Computed values

formula	space group	system	functional	remark	result	experiment
monoclinic ScGaO₃	No. 12	-	GGA-PBE	-	shortest Ga–X distance (X in the first shell) 1.858 Å; distance from Ga to its farthest first-shell neighbor 1.887 Å	-
Ruddlesden-Popper distrontium titanate	No. 139	+2% (110) biaxial strain	GGA-PBE	-	minimum optical phonon frequency ω_min at the Γ point (imaginary modes negative) 39.43 cm^-1; mean electronic dielectric constant ε∞ 5.010; long-wavelength refractive index n∞ averaged over polarisation directions 2.238	unstrained Sr2TiO4 (I4/mmm): electronic permittivity = 4.5 (powder, infrared reflectivity fit)
rhombohedral Ti₃V₂CN₄	No. 166	-	r2SCAN+rVV10	-	density of states N(E) averaged over approximately EF ± 0.2 eV 0.468 states/eV per atom	-
rhombohedral Hf₂Zr₂N₃	No. 160	+1.6% biaxial strain parallel to (0001), zero out-of-plane strain	GGA-PBE	-	calculated Eg 0.00 eV	-
orthorhombic SnGeSi₂O₈	No. 44	+2% (010) biaxial strain	HSE	-	calculated Eg 3.96 eV	-
rhombohedral LaYAl₂O₆	No. 155	+2.4% strain applied along the [112̄0] axis	r²SCAN	without LO-TO splitting	top zone-centre optical mode 753 cm^-1	-
Ti5S7Se3	P3m1	on the lattice of Hf5S7Se3	PBE+D3(BJ)	doubtful	density of states N(E) averaged over approximately EF ± 0.4 eV 0.268 states/eV per atom	-
Pb5STe4	I4/mmm	-0.75% biaxial strain in the (001) plane	PET-OMat-S (machine-learned potential)	-	volume 33.4 Å3/atom	-
InNaO	P4/mmm	-0.75% biaxial strain in the (001) plane	CHGNet 0.3.0 (machine-learned potential)	-	strain energy per atom 0.614 meV/atom; ⟨σ∥⟩ (tension positive) -0.809 GPa	-
rutile GeO2	P42/mnm	-	r²SCAN	without LO-TO splitting	top zone-centre optical mode 855 cm^-1	highest zone-centre phonon = 870 cm⁻¹ (rutile, single crystal, B2g, Raman)
rock-salt columbium carbide	-	-	SCAN	-	density of states N(E) averaged over approximately EF ± 0.2 eV 0.351 states/eV per atom; average vF 8.527 10⁵ m/s	-
trigonal SrCd₂As₂	No. 164	+3% strain along [11̄00], no Poisson relaxation	GGA-PBEsol	-	strain energy per atom 6.541 meV/atom; uniaxial normal stress (compression negative) 2.919 GPa	-
rhombohedral Sr₃CdPtO₆	No. 167	-	GGA-PBEsol	doubtful: it includes the strain energy of another functional's geometry	ΔHf -2.03 eV/atom	-
tetragonal Li₂TaPO₆	No. 83	-	SevenNet-l3i5 (machine-learned potential)	-	second-order elastic constant C44 101.5 GPa	-
trigonal InAlPAs	No. 156	lattice parameters set to InGaPAs values	PET-MAD-S 1.6 (machine-learned potential)	without LO-TO splitting	top zone-centre optical mode 403 cm^-1	-
Ni2NBr	P3m1	-	r²SCAN	doubtful	average vF 2.443 10⁵ m/s	-
orthorhombic Hf₃VCN₃	No. 38	spin polarisation off	WC	-	density of states N(E) averaged over approximately EF ± 0.4 eV 0.409 states/eV per atom	-
Li2Pb	Fd-3m	-	r²SCAN	doubtful: it includes the strain energy of another functional's geometry	ΔHf -0.16 eV/atom	-
tetragonal Mn₆SiSnC₂	No. 123	+2.4% biaxial strain parallel to (001), zero out-of-plane strain	GGA-PBEsol	-	magnetization M 0.60 μ_B/atom	-
ReRu9	P-6m2	+1% biaxial strain in the (0001) plane, other dimensions held	LDA	-	density of states N(E) averaged over approximately EF ± 0.2 eV 0.797 states/eV per atom; strain energy per atom 6.043 meV/atom; ⟨σ∥⟩ (tension positive) 8.332 GPa	-
orthorhombic TaV₂CN₂	No. 38	-2.4% (001) biaxial strain	r²SCAN	-	density of states N(E) averaged over approximately EF ± 0.2 eV 0.559 states/eV per atom; strain energy per atom 28.11 meV/atom; ⟨σ∥⟩ (tension positive) -20.04 GPa	-
tetragonal Ca₂HfZrO₆	No. 123	-	GGA-PBEsol	doubtful	hole eff. mass (directional harmonic avg.) 1.260 mₑ	-
monoclinic Y₂TaNbO₈	No. 5	-1.5% strain applied along the [010] axis	r²SCAN	-	calculated direct band gap 4.412 eV	-
tetragonal ordered Hf₀.₂₅Zr₀.₇₅O₂	No. 115	lattice parameters set to HfTi₃O₈ values	GGA-PBE	-	average nearest-neighbor distance ⟨dNN⟩ 1.972 Å; ⟨dNN⟩ (Zr site, 6-fold coordination) 2.009 Å	-